Computed values

Task: estimate the HSE result for cubic Ti4Nb4Mo4CoCu3 (space group #215).
Answer: cell volume per atom 15.4 Å³/atom

Task: estimate the GGA-PBEsol result for rhombohedral V2TiZr2N5 (space group #160) (uniaxial strain ∥ [0001]: +1.5%).
Answer: cell volume per atom 10.0 Å³/atom

Q: What does GFN1-xTB (tight binding) give for tetragonal Ti4TaC5 (space group #87) (under 15 GPa pressure)?
A: The cell volume per atom is 8.8 Å³/atom.

Task: estimate the GGA-PBEsol result for triclinic Co2Cu2Ni (space group #2) (P-1 chemical order, 50% hetero-pairs).
Answer: cell volume per atom 10.8 Å³/atom

Task: estimate the GGA-PBEsol result for tetragonal RuCuAl3 (space group #107).
Answer: cell volume per atom 13.5 Å³/atom

Q: What does GGA-PBEsol give for tetragonal Ca3AsClBr2 (space group #123)?
A: The cell volume per atom is 28.0 Å³/atom.

Q: What does GFN1-xTB (tight binding) give for ST12 carbon?
A: The cell volume per atom is 5.4 Å³/atom.
As measured, C (Fd-3m) has a volume of 5.67 Å³/atom (diffraction).

Q: What does r2SCAN+rVV10 give for hexagonal GeAt2 (space group #186)?
A: The cell volume per atom is 38.0 Å³/atom.

Task: estimate the r²SCAN result for trigonal Ni2Au3CuSn6 (space group #163) (under 12 GPa pressure).
Answer: cell volume per atom 18.1 Å³/atom

Task: estimate the HSE result for hexagonal Nb3HfSi2Sn2 (space group #187).
Answer: cell volume per atom 19.4 Å³/atom

Task: estimate the vdW-DF3-opt2 result for tetragonal ScPt2Au (space group #123).
Answer: cell volume per atom 16.3 Å³/atom

Task: estimate the PET-MAD-S 1.6+D3(BJ) (machine-learned potential) result for orthorhombic sulfur(IV) oxide (space group #41) (under 1 GPa pressure).
Answer: cell volume per atom 16.3 Å³/atom
As measured, SO2 (Aea2) at ambient pressure has a volume of 18.45 Å³/atom (143 K, diffraction).

Q: What does GGA-PBEsol give for Ti2CoCu (space group I4/mmm)?
A: The cell volume per atom is 13.3 Å³/atom.

Task: estimate the r2SCAN+D3(BJ) result for monoclinic C5H14ClN3 (space group #14) (under 2 GPa pressure).
Answer: cell volume per atom 7.6 Å³/atom
Experimentally, C5H14ClN3 (P21/c) at ambient pressure has a volume of 8.96 Å³/atom (143 K, diffraction).

Q: What does HSE06+D3 give for dimorphite (tetraarsenic trisulfide) (under 2 GPa pressure)?
A: The cell volume per atom is 23.9 Å³/atom.
Experimentally, As4S3 (Pnma) at ambient pressure has a volume of 26.28 Å³/atom (diffraction).

Q: What does HSEsol give for orthorhombic Zr3Bi2As (space group #63)?
A: The cell volume per atom is 22.4 Å³/atom.

Task: estimate the MACE-MPA-0+D3(BJ) (machine-learned potential) result for trigonal SrNiTeO6 (space group #149).
Answer: cell volume per atom 13.3 Å³/atom

Task: estimate the MACE-MPA-0 (machine-learned potential) result for tetragonal MgPd4Ag4 (space group #139) (biaxially strained by +1.5% in the (110) plane).
Answer: cell volume per atom 16.8 Å³/atom

Q: What does r²SCAN give for triclinic Ag3AuHg2O8 (space group #2)?
A: The cell volume per atom is 13.0 Å³/atom.

Task: estimate the PET-MAD-S 1.6 (machine-learned potential) result for Ag2ZnSiO4 (space group Pc) (+1.6% biaxial strain in the (001) plane).
Answer: cell volume per atom 13.2 Å³/atom
In the lab, unstrained Ag2ZnSiO4 (Pc) shows a volume of 12.98 Å³/atom (diffraction).

Task: estimate the r²SCAN result for Ta3Co2Mo4 (space group P-3m1).
Answer: cell volume per atom 15.5 Å³/atom

Task: estimate the HSE result for Bi2O2Te (space group I4/mmm) (-0.5% uniaxial strain along [110]).
Answer: cell volume per atom 20.0 Å³/atom

Task: estimate the GGA-PBEsol result for orthorhombic Y2ScGaN4 (space group #69).
Answer: cell volume per atom 12.4 Å³/atom

Q: What does PET-MAD-S 1.6 (machine-learned potential) give for orthorhombic lead tetroxide (space group #55)?
A: The cell volume per atom is 17.0 Å³/atom.
Experimentally, Pb3O4 (P42/mbc) has a volume of 18.20 Å³/atom (293 K, diffraction).